DFT results

| crystal | symmetry | method | volume [Å³ per atom] | measured |
|---|---|---|---|---|
| Pd$_3$AgCa$_8$ | P422, tetragonal | hybrid DFT (HSE06) | 29.2 | - |
| pyrite-type lead(IV) oxide | Pa$\bar{3}$, cubic | DFT-LDA | 12.6 | PbO2 (P42/mnm): volume = 13.88 Å³/atom (diffraction) |